First-principles data

Task: estimate the r²SCAN result for SrIn4 [P21/c].
Answer: density 6.16 g/cm³, energy above competing phases 59 meV/atom, cohesive energy 2.63 eV/atom and states at Fermi level 0.39 per eV per atom

Task: estimate the PBE result for CuB6S3 [C2/m].
Answer: formation energy -0.17 eV/atom

Q: What does r2SCAN+D4 give for AuS$_2$I [C2/m]?
A: The formation energy is 0.01 eV/atom.

Q: What does LDA give for MnNbAs [Pnma]?
A: The formation energy is -0.48 eV/atom.

Task: estimate the r2SCAN+D4 result for mercury(II) bromide iodide (HgIBr) [Pca2$_1$] (anion: Br).
Answer: energy of hydrolysis to HBr 1.09 eV per H₂O

Task: estimate the r2SCAN+U result for cobalt(II) iodide (CoI$_2$) [I$\bar{4}$].
Answer: net magnetic moment 0.00 μB/atom

Q: What does HSE06 give for defect chalcopyrite cadmium thiogallate?
A: The theoretical least direct gap is 3.31 eV.
When it is measured, the smallest direct gap is 3.25 eV (thiogallate, 300 K, forbidden transition, optical).

Q: What does r2SCAN+rVV10 give for Sn$_2$Tl$_2$S$_5$ [C2/c]?
A: The mass that the first step gives off as S is 2.0 %.

Q: What does r2SCAN+U give for IrFeYO$_6$ [P312]?
A: The density is 6.51 g/cm³ and the energy above competing phases is 20 meV/atom.

Task: estimate the HSE06 result for V$_2$Nb$_2$SrO$_{11}$ [Cm].
Answer: theoretical least direct gap 3.70 eV
Measurements on V2Nb2SrO11 (Cm) find a band gap of 2.01 eV (powder, UV-vis diffuse reflectance).

Q: What does r²SCAN give for Pt$_{11}$Ca$_3$B$_4$ [P6/mmm] (no spin)?
A: The density is 13.76 g/cm³, the cohesive energy is 5.90 eV/atom and the states at Fermi level is 0.28 per eV per atom.

Task: estimate the r2SCAN+rVV10 result for ZnCsAsS$_4$ [I$\bar{4}$].
Answer: formation energy -0.71 eV/atom

Q: What does r2SCAN+rVV10 give for Rb2BaCdBi2 [Pmc21]?
A: The formation energy is -0.69 eV/atom.

Task: estimate the HSE06 with spin-orbit coupling result for BiAgSBr$_2$ [Cmcm].
Answer: band gap with spin-orbit coupling in HSE06 1.00 eV, spin splitting at the valence edge in HSE06 0.000 meV, Rashba coefficient of the valence edge in HSE06 0.00 eV Å, spin splitting at the conduction edge in HSE06 0.000 meV, Rashba coefficient of the conduction edge in HSE06 0.00 eV Å and valley splitting of the valence edge in HSE06 0.000 meV

Task: estimate the rVV10 result for magnesium hydroxide (Mg(OH)$_2$) [Fdd2].
Answer: net magnetic moment 0.00 μB/atom

Q: What does r²SCAN give for HgBa$_5$Sb$_3$ [P6$_3$/mcm]?
A: The density is 5.81 g/cm³, the energy above competing phases is 39 meV/atom, the cohesive energy is 3.17 eV/atom and the states at Fermi level is 0.49 per eV per atom.

Q: What does r²SCAN give for Cu$_2$LaLiP$_2$ [P$\bar{3}$m1]?
A: The density is 5.73 g/cm³, the energy above competing phases is -53 meV/atom, the cohesive energy is 4.26 eV/atom and the states at Fermi level is 0.05 per eV per atom.

Q: What does r²SCAN give for Ir3Si2 [P-3m1]?
A: The density is 14.90 g/cm³, the energy above competing phases is -66 meV/atom, the cohesive energy is 6.82 eV/atom and the states at Fermi level is 0.20 per eV per atom.
Experiment gives Ir3Si2 (hexagonal, P63/mmc) a density of 15.22 g/cm³.

Task: estimate the HSE06 result for Tl$_2$AuAs [Cmcm].
Answer: theoretical band gap 0.00 eV

Task: estimate the r2SCAN+U result for La2ZnNiO6 [R-3].
Answer: formation energy -2.55 eV/atom

Task: estimate the r²SCAN result for CsAlMo2O8 [P-3].
Answer: bulk modulus 16 GPa

Task: estimate the r²SCAN result for Ir$_2$Fe [Immm].
Answer: formation energy -0.05 eV/atom

Q: What does PBE give for K2AgVSe4 [Fddd]?
A: The formation energy is -0.87 eV/atom.

Q: What does r²SCAN give for TaAl$_2$Cs$_3$O$_7$ [P6$_3$/mmc]?
A: The volume is 15.9 Å³/atom.